Simulation summary

PbSeS (No. 10) | r2SCANh | calculated smallest direct gap 1.280 eV
YGa3 (No. 221), -3% equibiaxial strain in (001), other strain components zero | PET-MAD-S 1.6 (machine-learned potential) (remark: without LO-TO splitting) | maximum zone-center phonon frequency (no LO-TO splitting) 220 cm^-1
Fe2BiNbO6 (No. 146) | HLE17 | net spin moment 0.80 μ_B/atom
GaSeBr7 (Pc), +2% uniaxial strain along [100] | PBEsol0 | calculated smallest direct gap 3.895 eV
Y3As2Bi (No. 164), P3m1-ordered, unlike-pair fraction 17% | PBEsol (remark: doubtful: a label or description may not fit the structure that was computed) | density of states within about 0.4 eV of the Fermi energy 0.188 states/eV per atom | energy difference ΔE with respect to the P-3m1 arrangement having 33% dissimilar-atom pairs 0.155 meV atom⁻¹
C40 NbSi2 (P6422) | PBEsol | density of states within about 0.2 eV of the Fermi energy 0.391 states/eV per atom | Hill-averaged shear modulus GH 149.5 GPa | E_VRH 354.4 GPa | single-crystal elastic constant C11 373.7 GPa | single-crystal elastic constant C12 75.75 GPa | single-crystal elastic constant C13 82.81 GPa [lab value: shear modulus = 153.2 GPa (single crystal, resonant ultrasound spectroscopy), Young's modulus = 362.8 GPa, C11 = 380.2 GPa (single crystal, resonant ultrasound spectroscopy), C12 = 75.9 GPa (single crystal, resonant ultrasound spectroscopy), C13 = 88.3 GPa (single crystal, resonant ultrasound spectroscopy)]
C10H8N2 (No. 14), under 3 GPa | LDA | hole conductivity effective mass (directional harmonic mean) 2.716 m₀
MgCdY6Zn4 (No. 123) | MACE-MPA-0 (machine-learned potential) | single-crystal elastic constant C44 40.70 GPa | VRH Poisson's ratio 0.272 | vL (polycrystal) 4.082 km/s | shear sound speed (polycrystalline) 2.284 km/s | ΘD (elastic) 261.5 K
Ti2NbMoCo4Al4 (No. 8) | SevenNet-l3i5 (machine-learned potential) | volume 13.7 Å³ per atom
Ir5Au (No. 65), +2% equibiaxial strain in (100), other strain components zero | PBEsol | calculated Eg 0.00 eV
C3H8ClNO4 (No. 14), under 4 GPa | rVV10 (remark: doubtful) | hole conductivity effective mass (directional harmonic mean) 4.078 m₀
ZrRuCoGa (F-43m) | MACE-MPA-0 (machine-learned potential) | volume 14.8 Å³ per atom